Crystal  Symmetry  Case  Theory  Remark  Result  experimental value
Mg3MoP4  Pmn2_1  ε_[100] = -1%, uniaxial  PET-OMAD-S (machine-learned potential)  -  E_strain 0.186 meV atom⁻¹; applied uniaxial stress (σ > 0 for tension) -0.240 GPa  -
Mg6Rh2Pd  P-3m1  -  DFT-PBEsol  -  volume per atom 16.6 Å³/atom  -
ordered Si0.5Sn0.5  P6_3mc  -  GW (G₀W₀@r2SCAN)  -  theoretical Eg (direct) 1.015 eV  -
Ba2LaO6Ru  R-3  -  PET-OMat-S (machine-learned potential)  not the ground state  volume per atom 16.0 Å³/atom  Ba2LaO6Ru (P-1): volume 15.59 Å³/atom (diffraction)
GeMn3  I4/mmm  -  DFT-PBEsol  not the ground state  total magnetic moment per atom 1.16 μ_B/atom  saturation moment per atom 0.23 μB (D0_22, 298 K, composition Mn3.4Ge)
GaInSSe  Pm  -  PET-MAD-S 1.6+D3(BJ) (machine-learned potential)  -  formation enthalpy -0.71 eV/atom  -
Sr2CuO3  Immm  -  HSE12  -  DOS within ~0.2 eV of EF 0.079 states/eV per atom  -
GeS3SnTe  P3m1  -  DFT (LDA)  -  volume per atom 21.5 Å³/atom  -